First-principles data

## InBr3 (C2/m), sheet, 1 layer
HSE06@PBE results
remark: doubtful: the k-points may have missed a band edge, or a crossing of bands
computed band gap: 4.18 eV

## LiPdGa₂ (Fm3̄m), point defect Au_Pd, 1 of 8 replaced
r2SCAN results
remark: doubtful: the k-mesh, or the interpolation on it, may be too coarse
density of states within about 0.4 eV of the Fermi energy: 0.218 states/eV per atom

## alpha-GeTe(112̄0) slab (R3m), 4.2 Å slab
HSE06@PBE results
computed band gap: 0.98 eV
observed: bulk GeTe (distorted rock salt, R3m): band gap 0.6 eV

## TiVP₂S₆ (C2), freestanding sheet, 2L
PBE+D3(BJ) results
remark: doubtful
cleaving energy: 0.44 J/m^2